InVO4 in Cmcm, at 5 GPa | DSH | calculated band gap: 6.43 eV
Fe2Al3Ga in C2, on the lattice of Ru2Al3Ga | r²SCAN | G_VRH: 71.01 GPa | polycrystalline Young's modulus (Hill): 174.3 GPa | Poisson's ratio (Hill): 0.227 | speed of sound (longitudinal, polycrystalline): 6.173 km s⁻¹ | speed of sound (shear waves, polycrystal): 3.669 km s⁻¹
C42H24N16Te2 in P-1 | rVV10 | cell volume per atom: 11.9 A^3/atom
tetragonal Na2InAlSe4 in I-4, no. 82 | PBEsol | elastic Debye temperature θD: 159.0 K
monoclinic FeRu5Sn6 in C2/m, no. 12 | r²SCAN | enthalpy of formation: -0.06 eV/atom
orthorhombic CSe2 in Cmce, no. 64 | r2SCAN+D3(BJ) | cell volume per atom: 28.9 A^3/atom
tetragonal Pt2AgCu3 in P4/mmm, no. 123 | PET-OMat-S (machine-learned potential) | c44: 79.26 GPa | Poisson's ratio (Hill): 0.348 | speed of sound (longitudinal, polycrystalline): 4.079 km s⁻¹ | speed of sound (shear waves, polycrystal): 1.970 km s⁻¹ | elastic Debye temperature θD: 272.9 K
trigonal ordered Al0.5Ga0.5N in P-3m1, no. 164 | PBEsol | bulk elastic modulus: 248 GPa
orthorhombic Sc2TiN3 in Cmcm, no. 63 | r²SCAN | enthalpy of formation: -2.10 eV/atom
Ag4Zn2TiGeS8 in C2, on the lattice of Ag4Zn2TiGeSe8 | HSE06 | calculated direct gap Eg,dir: 2.416 eV
triclinic FeVP2O8F2 in P-1, no. 2 | r²SCAN | cell volume per atom: 11.5 A^3/atom
monoclinic CBr4 in C2/c, at 6 GPa | PET-OMAD-S+D3(BJ) (machine-learned potential) (remark: without LO-TO splitting) | ω_max(Γ): 666 cm⁻¹
orthorhombic HfS2 in Pca21, no. 29 | HSE06 | enthalpy of formation: -1.59 eV/atom
monoclinic NaHS in P21/m, no. 11 | HSE06 | calculated band gap: 4.35 eV
VAu3 in P63/mmc | MN15-L | largest atomic spin magnetic moment: 2.743 Bohr magnetons
UNi4Al in F-43m | MACE-MPA-0 (machine-learned potential) | lowest zone-center optical phonon frequency (negative if imaginary): 51.91 cm⁻¹
tetragonal Y2O2Te in I4/mmm, no. 139, +1% biaxial strain in the (110) plane | HSE06 (remark: doubtful) | me*: 1.32 m_e
tetragonal Ga4Bi3Sb in I4mm, no. 107 | HSE06 (remark: doubtful: it includes the strain energy of another functional's geometry) | enthalpy of formation: 0.06 eV/atom
tetragonal Fe6GaGe in P4/mmm, no. 123, +3% biaxial strain in the (001) plane, other dimensions held | SevenNet-0 (machine-learned potential) | strain energy Es: 24.80 meV per atom | average of the two in-plane principal stresses (tension taken as positive): 10.28 GPa
KScIn2Br6 in R3 | r²SCAN | cell volume per atom: 35.7 A^3/atom
HfZrFe4 in P-3m1, on the lattice of HfTiFe4 | PBEsol | c13: 62.53 GPa | c33: 277.5 GPa | c44: 80.27 GPa | largest atomic spin magnetic moment: 1.345 Bohr magnetons | Poisson's ratio (Hill): 0.206 | speed of sound (longitudinal, polycrystalline): 4.532 km s⁻¹
monoclinic Pb2MgZnS4 in Pm, no. 6, on the lattice of Pb2MgZnSe4 | LDA (remark: doubtful: a control may not isolate what it is meant to, or may not be quite as described) | direction-averaged hole mass mh (harmonic mean): 1.256 m_e
tetragonal Ca2MgPd4Al3 in P-4m2, no. 115 | PBEsol | enthalpy of formation: -0.72 eV/atom
cubic Na3AsS4 in I-43m, no. 217 | LDA | me*: 0.51 m_e
monoclinic InAl3STe5 in Cm, no. 8 | r²SCAN | me*: 0.32 m_e
trigonal NbPt4Se8Te2 in P3m1, no. 156 | optPBE-vdW | cell volume per atom: 23.9 A^3/atom
tetragonal RuO2 in P42/mnm, no. 136, +2.25% shear strain between [100] and [001] | r²SCAN | reflectance R at λ = 589 nm: 60.22 % | RI at 589 nm: 0.512 | extinction coefficient κ (λ = 589 nm): 1.692 | RI at 193 nm: 2.011 | extinction coefficient κ (λ = 193 nm): 1.023
orthorhombic Al3As2Sb in Immm, no. 71 | HSE06 | electronic DOS in a window of about ±0.2 eV centered on the Fermi energy: 0.249 states/eV per atom
monoclinic C20H8S2 in P21/c, no. 14 | r2SCAN+D3(BJ) (remark: doubtful: two programs disagree under rVV10) | lattice parameter b: 4.276 Å; vs measured: a = 9.659, b = 4.373 Å (single crystal, 173 K, single-crystal X-ray diffraction, on the paper's own axes)
Ir3Sn4 in C2/m, -3.6% uniaxial strain along [100], other dimensions held | PBEsol | electronic DOS in a window of about ±0.2 eV centered on the Fermi energy: 0.529 states/eV per atom | strain energy Es: 17.69 meV per atom | stress along the uniaxial loading direction (positive for tension): -8.315 GPa
monoclinic Nb3VAu2 in C2/m, no. 12 | HISS | calculated band gap: 0.00 eV
CsAuHgTe2 in Cmme | PBEsol (remark: doubtful) | average high-frequency dielectric constant: 8.032 | direction-averaged n(0): 2.834